Simulation summary

Crystal & Space group & Case & lab value & Functional & Remark & Calculated energy gap [eV] \\
\hline
(11-20) NiAs-type magnesium telluride surface & P63/mmc & film 8.4 angstroms in thickness & bulk MgTe (phase not stated): band gap 3.49 eV & LDA & - & 1.7 \\
(101) Cu2PSe4 surface & I-42m & film 9.7 angstroms in thickness & - & HISS & - & 0.0 \\
FeTa2O6 & C2/m & (010) surface, 5.6 Å film & - & HSE06 & - & 2.7 \\
(110) Rh2CoAl surface & Fm-3m & film 4.2 angstroms in thickness & - & HSE06 & - & 0.0 \\
KMgAsO4 & C2 & - & - & HSE06 & - & 5.8 \\
(10-10) Cr3Fe3GeAs2 surface & P-62m & film 15.3 angstroms in thickness & - & HSE06 & - & 0.0 \\
(100) Hf4TiN5 surface & I4/m & film 3.5 angstroms in thickness & - & HSE06 & - & 0.0 \\
(110) CaMgLa2 surface & P4/mmm & film 14.1 angstroms in thickness & - & WC & - & 0.0 \\
IrNiRhAl4 & Amm2 & - & - & vdW-DF3-opt2 & - & 0.0 \\
Nb & Fd-3m & (111) surface, 11.0 Å film & bulk Nb (phase not stated): band gap 0 eV (a metal, no gap) & HSEsol & - & 0.0 \\
Mn2FeCo & I-4m2 & (100) surface, 5.2 Å film & - & PBEsol+DMFT & - & 0.0 \\
Ca3SiO & Imma & - & band gap 0.87 eV (powder, diffuse reflectance) & AM05 & doubtful: the gap is so narrow that the bands may be crossed or inverted & 0.0 \\
(110) RuRh4Al5 surface & P4/mmm & film 8.4 angstroms in thickness & - & HSE06 & - & 0.0 \\
Bi4Se7S & Cm & - & - & HSE06+D3 & - & 1.4 \\
Cd5S4Se & I-4 & (100) surface, 4.6 Å film & - & HSE06 & - & 2.5 \\
ZrTiO4 (zirconium titanate) & I41md & (110) face, film 9.4 angstroms in thickness & bulk ZrTiO4 (alloy, Pbcn): band gap 3.65 eV (diffuse reflectance at room temperature) & HSEsol & - & 4.7 \\
(10-10) Mg6Ir2Ag surface & P-3m1 & film 7.9 angstroms in thickness & - & TASK & - & 0.0 \\
BaNb2O6 (barium metaniobate) & Pbam & (100) face, film 12.1 angstroms in thickness & bulk BaNb2O6 (C2221): band gap 3.84 eV (powder, diffuse reflectance) & HSE06 & - & 3.7 \\
Ba2HoTaO6 & Fm-3m & - & - & PBEsol & - & 0.8 \\
(100) PtZn3 surface & Pmmn & film 8.7 angstroms in thickness & - & PBEsol & - & 0.0 \\
ZrTiPd2 & P4/mmm & - & - & optB88-vdW & - & 0.0 \\
(100) InAl4P5 surface & I-4 & film 13.1 angstroms in thickness & - & AM05 & - & 0.7 \\
Pt2AgTe3 & P-3m1 & - & - & r²SCAN & - & 0.0 \\
Mg3La3PdIn2 & P-62m & - & - & HSE06 & - & 0.0 \\
Hf2Pd3Ag & P4mm & - & - & PBEsol & - & 0.0 \\
(100) RbMgSb surface & P4/nmm & film 12.1 angstroms in thickness & - & LDA & - & 0.8 \\
(110) TiAuAl surface & I4mm & film 8.3 angstroms in thickness & - & AM05 & - & 0.0 \\
Mo3WO12 & Cm & - & - & HSE06 & - & 3.0 \\
W4Mo2C3 & Cm & - & - & HSE06 & - & 0.0 \\
MgScIr2Ga2 & P-3m1 & (11-20) surface, 8.7 Å film & - & HSE06 & - & 0.0 \\
(11-20) Hf2Ni3CuAl2 surface & P3m1 & film 4.1 angstroms in thickness & - & HSE06 & - & 0.0 \\
ZnCd3Hg2O6 & Cm & - & - & LDA & - & 0.0 \\